* ordered Ta₀.₅Nb₀.₅Al₃ (P4/mmm, No. 123): DFT-PBE lattice constant a 3.857 Å, lattice constant c 8.604 Å
* InGa₄As₃Sb₂ (Cm, No. 8): PET-OMAD-S (machine-learned potential) lowest optical phonon at the zone centre (negative if imaginary) 46.36 cm⁻¹
* theta-Al₂O₃ (C2/m, No. 12): DFT-PBE density 3.507 g/cm³, mean distance to the nearest neighbour 1.803 Å, lattice constant a 11.94 Å, lattice constant b 2.941 Å, lattice constant c 5.671 Å, β of the conventional cell 104.0 ° [experimental value: density 3.6 g/cm³ (θ, approximate value), a = 11.86, c = 5.63 Å (powder, X-ray diffraction, on the paper's own axes)]
* TaWMoN3 (P3m1), neutral N vacancy (next to 3 Ta and 3 W), 24-atom cell, from the pure elements: DFT (LDA) (remark: doubtful: it includes the strain energy of another functional's geometry) defect formation energy 3.46 eV
* Cr₂GaC MAX phase, (10-10) surface plane, 4.9 Å slab: DFT-PBEsol surface energy 2.79 J/m²
* beta-Li₂SO₄, (100) surface plane, 8.1 Å slab: DFT (LDA) (remark: doubtful: it includes the strain energy of another functional's geometry) surface energy 0.37 J/m²
* TiCoSi (Pnma, No. 62), (100) surface plane, 6.1 Å slab: DFT-PBE work function 4.62 eV
* Li₃Sc (Pm-3m, No. 221): DFT-PBEsol density of states within about 0.4 eV of the Fermi level 1.312 states/eV per atom, shear modulus (Hill average) 6.26 GPa, Young's modulus (Hill average) 17.23 GPa, Poisson's ratio (Hill average) 0.376
* GeSiO4 (P21), (100) surface, 13.2 Å film: RPBE electron affinity 4.89 eV
* K₂Sb₂Al₂O₇ (P-3m1, No. 164): r2SCANh computed widest gap near the Fermi level 4.517 eV, computed gap between filled and empty levels 4.517 eV
* ordered SnS₁.₄Se₀.₆ (P3m1, No. 156), As replacing S (site 6 of 7), 14.3% As doping: DFT-PBE computed gap between filled and empty levels 0.000 eV
* PbZnSe₂ (R3m, No. 160), freestanding sheet, 1L nanosheet: PBE+D3(BJ) mean distance to the nearest neighbour 2.593 Å, height between the outermost atoms 4.999 Å, lattice constant a 4.046 Å
* NiCuAl (P3m1, No. 156): DFT-PBE energy of formation -0.16 eV per atom
* β-NiAl, (110) surface plane, 8.1 Å slab: AM05 work function 4.58 eV [experimental value: work function 4.81 eV (CsCl structure (B2), (110) face, photoemission low-energy cutoff)]
* ordered Si₀.₅Ge₀.₅ (P-3m1, No. 164), (11-20) surface plane, hydrogen-terminated film, 9.9 Å thick: DFT-HSE06 computed band gap 1.77 eV [experimental value: Si0.5Ge0.5 (alloy, amorphous): optical gap 1.45 eV (film, hydrogenated a-Si,Ge:H, about 50 at.% Ge, glow discharge, Tauc plot)]
* 2H-CuGaO2 (P63/mmc), neutral Cu vacancy, 32-atom cell, from the pure elements: DFT-PBEsol defect formation energy 1.12 eV
* ordered PtSe₁.₇₅Te₀.₂₅ (Cm, No. 8): r2SCAN+rVV10 (remark: doubtful: it relaxed to a cell whose proportions differ from the given one's by over 8%) computed band gap 0.00 eV
* Zr₄TaNbW₂C₈ (P-1, No. 2): DFT (LDA) (remark: doubtful: it includes the strain energy of another functional's geometry) energy of formation -0.69 eV per atom
* Sn₄S₄TeSe₃, freestanding sheet: DFT-PBEsol mean distance to the nearest neighbour 2.644 Å, height between the outermost atoms 3.311 Å, lattice constant a 7.506 Å, mean distance from Se to its 3 nearest neighbours 2.685 Å, mean distance from Te to its 3 nearest neighbours 2.864 Å
* B₂NP (P3m1, No. 156), (11-20) surface plane, 8.6 Å slab: DFT (LDA) (remark: doubtful: it includes the strain energy of another functional's geometry) surface energy 0.31 J/m²
* SnGeCr₂Te₆, freestanding sheet: PBE+U largest spin moment on one atom 3.424 μB
* GaTeCl (Pnnm, No. 58), freestanding sheet, 2 monolayers: HSE06+D3(BJ)-ATM computed smallest direct gap 3.280 eV
* Rh₂Co₂NiPtAl₆ (Imm2, No. 44): WC (remark: doubtful: it includes the strain energy of another functional's geometry) energy of mixing from RhCoNiAl3 and RhCoPtAl3 in the Immm structure 7.109 meV/atom
* Bi2Pd (I4/mmm): DFT-PBE lattice constant a 3.417 Å, lattice constant c 13.10 Å, density 11.39 g/cm³, mean distance to the nearest neighbour 2.999 Å, shortest distance between two atoms 2.999 Å [experimental value: a = 3.37, c = 12.96 Å (powder X-ray diffraction), density 11.87 g/cm³ (β, X-ray density)]